Q: What does r²SCAN+rVV10 give for Mo₂Te₃S [P-6m2, No. 187]?
A: The average volume per atom is 24 A^3/atom.

Task: estimate the HSE06 result for Li2BiSbO6 [C2].
Answer: average volume per atom 12 A^3/atom

Q: What does r2SCAN give for InSi₁₈As₆ [P-31m, No. 162]?
A: The average volume per atom is 23 A^3/atom.

Q: What does r²SCAN+U give for NiF3 [R-3]?
A: The average volume per atom is 11 A^3/atom.

Q: What does r2SCAN give for Sc2Ti2N3 [C2/m]?
A: The average volume per atom is 12 A^3/atom.

Task: estimate the HSEsol result for LiMg26Se26At [F-43m].
Answer: average volume per atom 26 A^3/atom

Q: What does r²SCAN+rVV10 give for K₂AgVSe₄ [Fddd, No. 70]?
A: The average volume per atom is 29 A^3/atom.
In the lab, K2AgVSe4 (Fddd) shows a volume of 28.67 Å³/atom (diffraction).

Q: What does r²SCAN+rVV10 give for Sc₂Al₂Si₁₁C₁₁O₆ [P3m1, No. 156]?
A: The average volume per atom is 11 A^3/atom.

Q: What does r²SCAN+rVV10 give for Sr₁₈AgAu₃₂ [Pmm2, No. 25]?
A: The average volume per atom is 26 A^3/atom.

Q: What does r²SCAN+rVV10 give for CdIn₂Sn₂Se₂S₆ [Imm2, No. 44]?
A: The average volume per atom is 24 A^3/atom.

Task: estimate the r2SCAN result for Ti₂CN [R-3m, No. 166].
Answer: average volume per atom 10 A^3/atom

Task: estimate the r²SCAN+rVV10 result for MnIn₁₈Ga₁₇As₃₅Se [Pm, No. 6].
Answer: average volume per atom 25 A^3/atom

Q: What does HSE06 give for Cu₂ZnSiTe₄ [Pna2₁, No. 33]?
A: The average volume per atom is 27 A^3/atom.

Task: estimate the r²SCAN+rVV10 result for Pr₃Ag₃Sb₄ [I-43d, No. 220].
Answer: average volume per atom 26 A^3/atom

Q: What does r²SCAN+rVV10 give for NbIn31Sn15SbTe16 [P1]?
A: The average volume per atom is 36 A^3/atom.

Q: What does r2SCAN give for FeB [I41/amd]?
A: The average volume per atom is 8 A^3/atom.
As measured, FeB (Pnma) has a volume of 8.23 Å³/atom (300 K, diffraction).